{"compound": "Ba3Ho2P4S16", "space_group": "Pbcn", "system": "on the r2SCAN structure", "method": "PBE0", "remark": "4f levels left out", "calculated band gap [eV]": 4.1}
{"compound": "orthorhombic Cs2Hg3S4", "space_group": "Ibam, No. 72", "lab value": "band gap = 2.8 eV", "method": "r2SCAN0", "calculated band gap [eV]": 3.8}
{"compound": "beta-AgI", "space_group": "P63mc", "system": "on the r2SCAN+rVV10 structure", "lab value": "band gap = 2.8 eV (wurtzite, 300 K)", "method": "mTASK", "calculated band gap [eV]": 3.2}
{"compound": "monoclinic Li2In2GeS6", "space_group": "Cc, No. 9", "system": "geometry: r2SCAN", "lab value": "band gap = 3.45 eV", "method": "B3LYP", "calculated band gap [eV]": 3.5}
{"compound": "orthorhombic Sr2SnSe5", "space_group": "P21212, No. 18", "system": "geometry: r2SCAN-rVV10", "method": "HSE06 hybrid DFT", "calculated band gap [eV]": 1.8}
{"compound": "orthorhombic tungsten ditelluride", "lab value": "WTe2 (1T' monolayer, Pmn21): band gap = 0.06 eV (monolayer, film, doped, ARPES)", "method": "BLYP", "remark": "it relaxed far from the starting structure", "calculated band gap [eV]": 0.0}
{"compound": "gadolinium gallium garnet (Gd3Ga5O12)", "lab value": "band gap = 5.7 eV (garnet, 298 K)", "method": "PBE0", "calculated band gap [eV]": 5.9}
{"compound": "cubic calcium zirconate", "method": "HSE06 hybrid DFT", "calculated band gap [eV]": 4.9}